Calculated properties

Compound; Symmetry; Theory; Result; experiment
CaAgSb (calcium silver antimonide); Pnma, no. 62; DFT-r2SCAN; "hole mass (along b) 0.080 m_e; hole mass (along c) 0.24 m_e; hole mass (along a) 0.63 m_e"; hole mass = 0.5 m_e (polycrystal, 323 K, Seebeck and Hall data)
Hf4IrBi2; I4/mcm; DFT-r2SCAN; "unscreened plasma energy of free electrons 2.12 eV; least unscreened plasma energy over polarisations 1.52 eV; lowest plasmon 15.81 eV; sunlight absorbed by an opaque piece 49 %; daylight through a 10 nm film 23 %; width of hyperbolic range 0.00 eV"; -
Nb2Co2InSb; I-42d; DFT-r2SCAN; "mean Bader basin volume (Nb) 15.6 Å³; mean Bader basin volume (Co) 15.2 Å³; mean Bader basin volume (In) 20.0 Å³; mean Bader basin volume (Sb) 22.4 Å³"; -
LaMg2Cu2Sn2; R-3m; DFT-r2SCAN; energy of formation -0.39 eV per atom; -
Sc-Fe-Cu compound Sc3Fe7Cu2; R-3m, no. 166; DFT-r2SCAN; net moment 1.22 μB per atom; -
YCo2B2 (yttrium cobalt boride); P-1, no. 2; DFT-r2SCAN; net moment 0.00 μB per atom; -
Rb2FeP2O6; C2/m; r²SCAN+U; volume 14.0 Å³ per atom; -
KLaSe2 (potassium lanthanum selenide); P63/mmc, no. 194; r²SCAN+rVV10; mean electron mass 0.70 electron masses; -
SrCoF4; Ama2; r²SCAN+U; mean spins with what they induce (Co) 3 μB; -
C8H12N2NiO4S2; P21, no. 4; r²SCAN+rVV10 shifted to the HSE06 gap; "refractive index at long wavelengths 1.69; electronic permittivity 2.85; refractive index at 589 nm 1.71; birefringence at long wavelengths 0.108; birefringence at 589 nm 0.114; Abbe number 48"; -
Rb5PTe; P4/mmm, no. 123; r²SCAN+rVV10; energy of formation -0.69 eV per atom; -
Y-Rh-Au compound Y4Rh3Au; P4/mmm, no. 123; DFT-r2SCAN; "interband ε2 (0.5 eV) 70; interband ε2 (0.75 eV) 33; interband ε2 (1 eV) 20; interband ε2 (1.25 eV) 16; interband ε2 (1.5 eV) 13; interband ε2 (2 eV) 8.6"; -
CoPtO4 (cobalt platinum oxide); P21/c, no. 14; r²SCAN+U; "mean Bader charge (Co) 1.63 e; mean Bader charge (Pt) 1.88 e; mean Bader charge (O) -0.88 e"; -
In2CrCl4; I4/mmm; DFT-HSE06; theoretical band gap 0.59 eV; -
lithium azide; C2/m, no. 12; DFT-r2SCAN; "mean Bader charge (Li) 0.91 e; mean Bader charge (N) -0.30 e"; -
ScAlSi; Pnma; DFT-r2SCAN; "states at the Fermi level per eV per atom of its element (Sc 3d) 0.48; states at the Fermi level per eV per atom of its element (Al 3p) 0.14; states at the Fermi level per eV per atom of its element (Si 3p) 0.13"; -